Computed values

* PbAl2HfO6 (Imm2), -3% biaxial strain in the (010) plane, other dimensions held: HSE06@PBE computed minimum direct energy gap 4.809 eV
* orthorhombic Br3CsPb, +1.2% isotropic strain within the (001) plane: PBE0 computed minimum direct energy gap 4.522 eV
* Bi2O4RbTl (C2, monoclinic): HSE06@PBE computed minimum direct energy gap 3.237 eV
* Ge2O6Sn (C222, orthorhombic): SCAN computed minimum direct energy gap 3.157 eV
* B1 AlN: hybrid DFT (HSE06) computed minimum direct energy gap 6.915 eV [experiment: AlN (F-43m): smallest direct gap 5.93 eV (film, spectroscopic ellipsometry)]
* BaMgF2Cl2 (Cm): PBE0@PBE computed minimum direct energy gap 7.353 eV
* BiSbSe2Te (R3m): GW (G0W0@PBE) (remark: doubtful: the gap is so narrow that the bands may be crossed or inverted) computed minimum direct energy gap 0.107 eV [experiment: BiSbSe2Te (tetradymite solid solution, R-3m): band gap 0.3 eV (77 K, scanning tunneling spectroscopy)]
* antifluorite Rb2Te (Fm-3m): DFT (PBE) computed minimum direct energy gap 2.069 eV
* Al5P2As3 (R3m), +1% biaxial strain in the (0001) plane, other dimensions held: DFT (r2SCAN) computed minimum direct energy gap 2.592 eV
* ordered WS1.5Se0.5 (Pm, monoclinic): DFT (PBE) computed minimum direct energy gap 1.327 eV
* wurtzite AlSb, shear strain of +2.25% between the [11-20] and [0001] directions: AM05 computed minimum direct energy gap 0.952 eV [experiment: unstrained AlSb (zincblende, F-43m): smallest direct gap 2.22 eV]
* CaCo2O4 (Fd-3m, cubic): PBE+rVV10L+U computed minimum direct energy gap 2.425 eV
* O3SrTi (Imma, orthorhombic): LAK computed minimum direct energy gap 2.555 eV [experiment: O3SrTi (perovskite, Pm-3m): smallest direct gap 3.75 eV (ellipsometry)]
* 8H-SZn, -3% isotropic strain within the (0001) plane: HSE06@PBE computed minimum direct energy gap 3.420 eV [experiment: unstrained SZn (8H, P63mc): band gap 3.83 eV]
* O6Pb2SnTi (P4/mmm, tetragonal): DFT (PBE) computed minimum direct energy gap 1.886 eV
* ordered TiSe0.25S1.75, sheet, uniaxially strained by -1.5% along a shortest lattice vector: GFN1-xTB (tight binding) (remark: doubtful: the cells may differ in a second way, such as a distortion that only some of them made, so their differences needn't come from the stated change) computed minimum direct energy gap 0.421 eV